With HISS, we obtain for the (010) surface of Ga2Al3As4Sb (space group Imm2) (6.1 Å film) a computed min. direct gap of 1.126 eV.
Calculations on Na₂CuCl₃ (space group I4/mmm) with r²SCAN yield a V/N of 20 A^3/atom.
Calculations on the YbFe₂Ge₂ (1 0 0) surface (space group I4/mmm) (3.9 Å thick film) with HSE yield a computed energy band gap of 0.0 eV. As measured, bulk YbFe2Ge2 (I4/mmm) has a band gap of 0 eV (a metal, no gap).
With MACE-MPA-0 (machine-learned potential), we obtain for Fe5GaAl4 (space group P4/mmm) a c44 of 132.9 GPa, a Poisson's ratio (Voigt–Reuss–Hill average) of 0.250, a polycrystalline longitudinal sound velocity of 6.092 km s⁻¹, a transverse wave speed cT in a polycrystalline solid of 3.517 km s⁻¹ and an elastic Debye temperature θD of 509.9 K.
Calculations on the Ru₃Al₂B₂ (1 0 0) surface (space group Cmmm) (7.6 Å thick film) with vdW-DF3-opt2 yield a workfunction of 4.7 eV.
With r²SCAN, we obtain for the Pd₅Au₄Ag₂ (1 0 0) surface (space group P1̄) (9.5 Å thick film) a density of states within about 0.2 eV of the Fermi energy of 0.500 states/eV per atom.
Calculations on Hf₂NiC (space group Cmcm) with r²SCAN yield a lattice constant a of 3.342 angstrom, a lattice constant b of 20.29 angstrom, a cell parameter along the c axis of 3.394 angstrom, a mass density of 12.34 g/cc, a mean nearest-neighbour distance of 2.279 angstrom and a shortest interatomic distance of 2.236 angstrom.
With HSE, we obtain for the Ca₂CdSb₂ (0 1 0) surface (space group Pnma) (9.2 Å thick film) a specific surface energy of 0.8 J m-2.
With PBEsol+D3(BJ), we obtain for the Ca₂Mg₄Zn (0001) surface (space group R3̄m) (7.4 Å thick film) (remark: doubtful: it includes the strain energy of another functional's geometry) a specific surface energy of 0.9 J m-2.
With r²SCAN, we obtain for the cubic potassium cesium antimonide (1 1 0) surface (6.0 Å thick film) a computed energy band gap of 0.4 eV. When CsK2Sb (cubic, Fm-3m) is measured, the band gap is 1.0 eV (p-type photocathode).
With HSE, we obtain for the TiMoC (112̄0) surface (space group R3m) (9.1 Å thick film) a computed energy band gap of 0.0 eV.
With HSE, we obtain for a neutral Y monovacancy in Ba₃MgY₃Se₈ (space group R3̄m) (30-atom host supercell, chemical potentials taken from the elemental phases) (remark: doubtful: it includes the strain energy of another functional's geometry) a defect formation energy of 5.3 eV.